[PET-OMat-S (machine-learned potential)] Co3Ga2Sn2 [R-3m, #166]: volume = 15.2 Å³/atom
[DFT (PBEsol)] B4P3As [I-42m]: volume = 12.0 Å³/atom
[LAK] Ti3MoAl2 [P4/mmm, #123], at 4 GPa: volume = 16.1 Å³/atom
[DFT (PBEsol)] LiTiPb2O6 [R3], -3% uniaxial strain along [1-100]: volume = 12.4 Å³/atom
[hybrid DFT (HSE06)] Zr4CoNi [I422, #97]: volume = 18.2 Å³/atom
[DFT (PBEsol)] Cs2NaCoC6N6 [Fm-3m], +2.4% biaxial strain in the (001) plane: volume = 20.8 Å³/atom
[DFT (PBEsol)] Sr2WTiO6 [C2/m, #12]: volume = 12.1 Å³/atom
[r²SCAN+D3(BJ)-ATM+SOC] MgCdRh8Zn4Si2 [I4/mmm, #139]: volume = 13.5 Å³/atom
[DFT (PBEsol)] NbZnCd2In3 [C2/m]: volume = 21.3 Å³/atom
[DFT (r2SCAN)] Ba2FePtO6 [Fm-3m, #225], (110) biaxial strain, ε = +1.6%: volume = 13.3 Å³/atom
[DFT (PBEsol)] BaTiAs2O8 [P-3, #147]: volume = 14.4 Å³/atom
[DFT (PBEsol)] SrCaMg4O6 [C2/m, #12], (001) biaxial strain, ε = +1.5%: volume = 12.0 Å³/atom
[DFT (r2SCAN)] Fe7Ru3PdNi3 [P4mm, #99] (remark: doubtful): volume = 12.3 Å³/atom
[DFT (LDA)] RuCuAl4 [P4/mmm], +0.75% biaxial strain in the (001) plane: volume = 16.0 Å³/atom
[DFT (PBEsol)] Pd8Al [I4/mmm, #139], at 1.5 GPa: volume = 14.3 Å³/atom
[MS2] KTlBr2 [R-3m, #166]: volume = 36.7 Å³/atom
[PET-OMat-S (machine-learned potential)] InGa2AlAs4 [Pm], +1.5% uniaxial strain along [100]: volume = 25.4 Å³/atom
[optB88-vdW] TiB [Pnma]: volume = 10.7 Å³/atom; vs expt.: volume 10.67 Å³/atom (diffraction)
[MACE-MPA-0 (machine-learned potential)] AgAuIn4 [Amm2, #38]: volume = 24.1 Å³/atom
[hybrid DFT (HSE06)] Ti2MoGe6 [C222, #21], (001) biaxial strain, ε = -0.5%: volume = 15.2 Å³/atom
[PET-MAD-S 1.6 (machine-learned potential)] Ag2InAlS2TeSe [P1]: volume = 25.8 Å³/atom
[hybrid DFT (HSE06)] Pd4SnSb [P4mm, #99]: volume = 17.7 Å³/atom
[DFT (LDA)] MgCdZn2O4 [R3m, #160], (11-20) biaxial strain, ε = +2%: volume = 12.6 Å³/atom
[DFT (LDA)] Ge2TeSe [P4/mmm, #123]: volume = 23.0 Å³/atom
[N12] Zr3TiSe [Pm-3m, #221]: volume = 23.4 Å³/atom
[DFT (PBEsol)] Pb2Cd6S7Se [P3m1, #156]: volume = 27.4 Å³/atom
[MACE-MPA-0 (machine-learned potential)] Fe3Ru5 [P2/m, #10]: volume = 13.0 Å³/atom
[DFT (r2SCAN)] cubic ScPb2TaO6 [Fm-3m, #225], at 12 GPa: volume = 12.7 Å³/atom
[DFT (r2SCAN)] YScTl2Se4 [P1, #1]: volume = 27.7 Å³/atom
[DFT (PBEsol)] AuCu3 [I4/mmm, #139]: volume = 12.8 Å³/atom; vs expt.: AuCu3 (Pm-3m): volume 13.08 Å³/atom (diffraction)
[optB88-vdW] NaAg2InCl6 [R3, #146]: volume = 24.2 Å³/atom
[PET-OMat-S (machine-learned potential)] NaLiWO4 [I-4]: volume = 17.0 Å³/atom